Formula	Symmetry	Case	Theory	Remark	Result	experiment
YV6W	P4/nmm	-	r2SCAN meta-GGA	-	magnetic moment 0.00 μB/atom	-
triclinic Cu4 Se5 W1	P-1, triclinic	-	r2SCAN+rVV10	-	density 6.45 g/cm³; energy above competing phases 35 meV/atom; cohesive energy 4.12 eV/atom; states at Fermi level 0.04 per eV per atom	-
trigonal Bi2 Mn2 Pd1	P3m1, trigonal	-	r2SCAN+rVV10	-	formation energy -0.09 eV/atom	-
perovskite lanthanum yttriate	-	-	r2SCAN meta-GGA	-	magnetic moment 0.00 μB/atom	-
orthorhombic Fe1 La2 Rh1 Te6	Cmcm, orthorhombic	-	r2SCAN+rVV10	-	volume 28.6 Å³/atom	-
orthorhombic Mn5 O8 Zr1	C2221, orthorhombic	-	r2SCAN meta-GGA	-	shear modulus 42 GPa; Young's modulus 114 GPa	-
trigonal molybdenum sulfoselenide	P-3m1, trigonal	-	HSE06 hybrid DFT	-	theoretical band gap 1.29 eV	MoSeS (Janus 1H monolayer, P3m1): optical gap 1.75 eV (monolayer, 77 K, photoluminescence)
cubic Be1 Co2 Hf1	Fm-3m, cubic	-	r2SCAN meta-GGA	-	magnetic moment 0.00 μB/atom	-
orthorhombic Bi2 Ni1 Se5 Sr1	Pnma, orthorhombic	-	r2SCAN meta-GGA	-	density 6.73 g/cm³; energy above competing phases 58 meV/atom; cohesive energy 3.42 eV/atom	-
tetragonal Lu1 Os4 Sn2 Ta1	P4/mmm, tetragonal	-	r2SCAN meta-GGA	-	shear modulus 121 GPa; Young's modulus 310 GPa	-
hexagonal In1 P1 S2 Si1	P63mc, hexagonal	-	r2SCAN+rVV10	-	theoretical band gap 1.67 eV	-
tetragonal Mg1 N1 P1 S2	P41, tetragonal	-	r2SCAN+rVV10	-	density 1.92 g/cm³; cohesive energy 4.13 eV/atom	-
tetragonal Co4 Ge4 Mg1 Mo3	I-42m, tetragonal	(213)-oriented surface, nonmagnetic calculation	r2SCAN+rVV10	may be polar	surface energy 2.67 J/m2	-
tetragonal Cs1 In1 O2	I-42d, tetragonal	-	r2SCAN+rVV10	-	volume 20.5 Å³/atom	-
orthorhombic Co1 O7 Se1 W1	Pmmn, orthorhombic	-	r2SCAN+U+rVV10	-	formation energy -1.43 eV/atom	-
hexagonal Bi2 Ni2 S5	P63/mmc, hexagonal	-	r2SCAN+rVV10	-	theoretical band gap 0.00 eV	-